Calculated properties

At the evGW0@r2SCAN level, ScAgO2 (space group P63/mmc) shows a computed band gap of 3.9 eV. Experiment gives ScAgO2 (R-3m) an optical gap of 3.8 eV (powder, diffuse reflectance).
At the DD-r2SCANH+SOC level, CsSrH2F (space group P4/mmm) (at 1 GPa) shows a computed band gap of 5.4 eV.